Calculated properties

r2SCAN meta-GGA run on orthorhombic B2Ru (Pmmn) finished: density of states within about 0.4 eV of the Fermi level = 0.217 states/eV per atom, Drude plasma energy (mean over directions) = 3.677 eV, resistivity times mean free path, ρλ (mean over directions) = 19.33 10⁻¹⁶ Ω m²
DFT (PBEsol) run on AlB2-type B2Lu finished: density of states within about 0.2 eV of the Fermi level = 0.289 states/eV per atom, mean Fermi velocity = 6.908 10⁵ m/s, Drude plasma energy (mean over directions) = 5.896 eV, Drude plasma energy (in the basal plane) = 6.005 eV, Drude plasma energy (along c) = 5.673 eV, resistivity times mean free path, ρλ (mean over directions) = 10.03 10⁻¹⁶ Ω m²
PET-OMAD-S (machine-learned potential) run on chalcopyrite AlCuTe2 finished: shear modulus (Hill average) = 21.22 GPa, Young's modulus (Hill average) = 56.56 GPa, elastic constant C11 = 73.21 GPa, elastic constant C12 = 47.23 GPa, elastic constant C13 = 48.00 GPa, elastic constant C33 = 73.64 GPa
DFT (PBEsol) run on RuCuAl2 (P4/mmm) finished: elastic constant C13 = 125.0 GPa, elastic constant C33 = 255.1 GPa, elastic constant C44 = 108.7 GPa, Drude plasma energy (mean over directions) = 5.592 eV, Drude plasma energy (in the basal plane) = 5.868 eV, Drude plasma energy (along c) = 4.996 eV
PET-OMAD-S (machine-learned potential) run on zinc-blende BP (F-43m), -0.5% uniaxial strain along [111] finished: volume = 11 Å³ per atom [measured: unstrained BP (F-43m): volume = 11.77 Å³/atom (diffraction)]
r2SCAN meta-GGA run on rhombohedral CNNaO (R3m), +1.5% biaxial strain in the (0001) plane finished: strain normal to the (0001) plane = -0.698 %
LAK run on YZnPb (F-43m) finished: density of states within about 0.2 eV of the Fermi level = 0.555 states/eV per atom, mean Fermi velocity = 5.936 10⁵ m/s
DFT-LDA run on α-NiS, at 10 GPa finished: density of states within about 0.2 eV of the Fermi level = 0.564 states/eV per atom, mean Fermi velocity = 3.806 10⁵ m/s
MS2 run on zinc-blende GaSb (F-43m), at 4 GPa finished: volume = 27 Å³ per atom
DFT (PBEsol) run on nitratine (NNaO3) (R-3c) finished: volume = 12 Å³ per atom [measured: volume = 12.28 Å³/atom (diffraction)]
DFT (PBEsol) run on AlB2-type B2Sc (P6/mmm) finished: resistivity at 300 K = 8 μΩ cm [measured: resistivity = 55 μΩ cm (293 K, approximate, read from a figure)]
DFT (PBEsol) run on α-CoNaO2, at 7.5 GPa (remark: without LO-TO splitting) finished: top optical phonon = 603 cm⁻¹ [measured: CoNaO2 (R-3m) at ambient pressure: highest zone-centre phonon = 586 cm⁻¹ (powder, Raman scattering)]
PBEsol+D3(BJ) run on rhombohedral ordered InSe0.5S0.5 (R3m) finished: volume = 26 Å³ per atom
DFT-LDA run on body-centered cubic Na, at 2 GPa finished: volume = 28 Å³ per atom [measured: Na (Im-3m) at ambient pressure: volume = 37.98 Å³/atom (78 K, diffraction)]
DFT (PBEsol) run on D022 TiAl3 (I4/mmm) finished: density = 3.432 g/cm³, mean distance to the nearest neighbour = 2.699 Å, lattice constant a = 3.817 Å, lattice constant c = 8.553 Å, mean distance from the Ti site to its 12 nearest neighbours = 2.811 Å [measured: density = 3.4 g/cm³, a = 3.844, c = 8.596 Å (D0_22)]
DFT (PBEsol) run on tetragonal Pt2Si, at 2 GPa finished: resistivity from phonons at 300 K (in the basal plane) = 4.593 μΩ cm, resistivity from phonons at 300 K (along c) = 3.423 μΩ cm, electron-phonon coupling constant λ = 0.263, electrons' mean free path at 300 K = 36.84 nm [measured: Pt2Si (I4/mmm): resistivity = 35.2 μΩ cm (film, 295 K, four-point probe)]